First-principles data

Crystal & Space group & Case & Theory & Remark & Result & observed \\
\hline
Cd$_{3}$Hg$_{2}$ZnSe$_{6}$ & Pm & selenium-site iodine (site 5 of 6), 1 of 12 replaced & HSE06 & - & computed widest band gap in the vicinity of the Fermi level 0.798 eV; computed HOMO-LUMO gap 0.000 eV & - \\
CaP2N4 & Cc & - & GGA-PBEsol & - & computed widest band gap in the vicinity of the Fermi level 3.571 eV; computed HOMO-LUMO gap 3.571 eV & - \\
rock-salt SrO & Fm$\bar{3}$m & strontium-site silver, 1 of 16 replaced & vdW-DF2 & - & computed widest band gap in the vicinity of the Fermi level 2.506 eV; computed HOMO-LUMO gap 0.000 eV & undoped SrO (Fm-3m): band gap = 5.7 eV \\
ZrSSe & Pmn2$_{1}$ & sulfur-site tellurium (site 2 of 2), doped with 6.25% tellurium & DD-r²SCANH & - & computed widest band gap in the vicinity of the Fermi level 1.439 eV; computed HOMO-LUMO gap 1.439 eV & undoped ZrSSe (alloy, P-3m1): band gap = 1.32 eV (optical absorption) \\
In$_{2}$GaAl$_{4}$P$_{7}$ & Imm2 & neutral aluminum-on-indium antisite defect, 28 atoms/cell & HSE06 & - & computed widest band gap in the vicinity of the Fermi level 2.072 eV; computed HOMO-LUMO gap 2.072 eV & - \\
Sc3In3AlN7 & R3m & Ti substituting for Sc (site 1 of 3), 1 in 9 & r²SCAN & - & computed widest band gap in the vicinity of the Fermi level 1.214 eV; computed HOMO-LUMO gap 0.000 eV & - \\
Cd$_{2}$ZnS$_{3}$ & P6$_{3}$mc & zinc-site aluminum, 1 of 6 replaced & LDA & - & computed widest band gap in the vicinity of the Fermi level 1.123 eV; computed HOMO-LUMO gap 0.000 eV & - \\
hexagonal perovskite Ba$_{5}$Nb$_{4}$O$_{15}$ & - & - & HSE06 & - & computed widest band gap in the vicinity of the Fermi level 4.261 eV; computed HOMO-LUMO gap 4.261 eV & band gap = 3.8 eV \\
Sr$_{2}$MnS$_{2}$F$_{2}$ & P$\bar{4}$m2 & neutral strontium-on-manganese antisite defect, 28 atoms/cell & DD-RSH-CAM & - & computed widest band gap in the vicinity of the Fermi level 4.690 eV; computed HOMO-LUMO gap 4.690 eV; net spin magnetic moment per cell 5 μB; largest single-site spin moment (m$_{max}$) 4.458 μB & - \\
Y3RuO7 & C2221 & - & MS0 & not the ground state & computed widest band gap in the vicinity of the Fermi level 0.866 eV; computed HOMO-LUMO gap 0.866 eV & - \\
M-GdTaO$_{4}$ & - & gadolinium-site hafnium, 1 of 4 replaced & GGA-PBEsol & - & computed widest band gap in the vicinity of the Fermi level 3.450 eV; computed HOMO-LUMO gap 0.000 eV & - \\
In6P4AsSb & C2 & - & HSE06 & - & computed widest band gap in the vicinity of the Fermi level 0.877 eV; computed HOMO-LUMO gap 0.877 eV & - \\
MgCuVO$_{4}$ & Cmcm & vanadium-site tantalum, 1 of 4 replaced & mBJ & - & computed widest band gap in the vicinity of the Fermi level 1.087 eV; computed HOMO-LUMO gap 1.087 eV & - \\
Zn$_{2}$VO$_{4}$ & Imma & zinc-site copper (6-fold site), 1 of 8 replaced & r²SCAN & doubtful & computed widest band gap in the vicinity of the Fermi level 0.335 eV; computed HOMO-LUMO gap 0.335 eV & - \\
Cd$_{2}$ZnSSe$_{2}$ & Pm & - & GGA-PBEsol & - & computed widest band gap in the vicinity of the Fermi level 0.621 eV; computed HOMO-LUMO gap 0.621 eV & - \\
ScAgTe$_{2}$ & P$\bar{3}$m1 & tellurium-site selenium, doped with 12.5% selenium & r²SCAN & - & computed widest band gap in the vicinity of the Fermi level 0.508 eV; computed HOMO-LUMO gap 0.508 eV & - \\